Computed values

At the r2SCAN meta-GGA level, RhAsSe (P2₁3) shows a highest Γ-point phonon frequency of the simulation cell of 273.8 1/cm.
According to r2SCAN meta-GGA, ordered Ba₁.₅Sr₀.₅GeS₄ (Pm) has an average ε_∞ of 4.556 and a directionally averaged long-wavelength refractive index of 2.135.
At the DFT (PBEsol) level, BeZnSi₂P₄ (I4̄) shows a formation energy per atom of -0.34 eV/atom.
According to MACE-MPA-0 (machine-learned potential), Sc₂RhPd (P4/mmm) has a single-crystal elastic constant C44 of 45.99 GPa, a Poisson's ratio (Voigt–Reuss–Hill average) of 0.340, a polycrystalline longitudinal sound velocity of 4.921 km/s, a transverse elastic wave velocity in the polycrystal of 2.422 km/s and a Debye temperature Θ_D from the average sound velocity of 312.3 K.
At the r2SCAN meta-GGA level, Hg₂GeO₄ (Fddd) shows a lowest ω_opt(Γ) (< 0 if imaginary) of 48.71 1/cm, a mean phonon thermal conductivity κ_ph at a temperature of 300 K of 2.752 W m-1 K-1 and a κ_l,avg (300 K, no isotope scattering) of 2.762 W m-1 K-1.
According to DFT-LDA, HgSe (mercury(II) selenide) (Pmmn) has a mean atomic volume of 31.2 Å3/atom. Experimentally, HgSe (F-43m) has a volume of 28.07 Å³/atom (diffraction).
According to WC, ZnTiN₂ (zinc titanium nitride) (I4̄2d) (remark: doubtful: it includes the strain energy of another functional's geometry) has a formation energy per atom of -0.91 eV/atom.
At the HSE06 hybrid DFT level, InAsS₄ (I4̄) shows a theoretical bandgap of 3.04 eV.
According to r²SCANh, YAgSe2 (C2) (on the lattice of YAgS2) has a theoretical bandgap of 1.49 eV.
According to rVV10, Ti₃TaSe₆Te₂ (P2/m) (on the lattice of Hf3TaSe6Te2) has a N(E) within ~0.4 eV of E_F of 0.629 states/eV per atom.
According to PET-OMAD-S (machine-learned potential), Al₂Se₂Te (I4₁md) (-3% uniaxial strain along [100]) has a mean atomic volume of 27.6 Å3/atom.
According to PET-OMAD-S (machine-learned potential), Au₂SnBi₂ (P2₁/m) has a bulk modulus K of 56 GPa.
At the vdW-DF3-opt1 level, SrMgS₂O₈ (R3̄) (+1.5% biaxial strain in the (0001) plane) shows a mean atomic volume of 11.7 Å3/atom.
At the DFT (PBEsol) level, ordered Mg₀.₅Cd₀.₂₅Zn₀.₂₅Se (Amm2) shows a transverse elastic wave velocity in the polycrystal of 1.981 km/s and a Debye temperature Θ_D from the average sound velocity of 224.9 K.
According to DFT (PBEsol), Na₃TeF (Pm3̄m) (+3.6% uniaxial strain along [111], other dimensions held) has a theoretical lowest direct band-gap energy E_dir of 2.276 eV.
At the r2SCAN meta-GGA level, L12 Fe₃Pt (Pm3̄m) (+3% biaxial strain in the (111) plane, other dimensions held) shows a mean distance to the closest neighbouring atom of 2.675 Å, a d_min(Fe–first shell) of 2.675 Å and a longest Fe–X distance (X = first-shell neighbor) of 2.727 Å.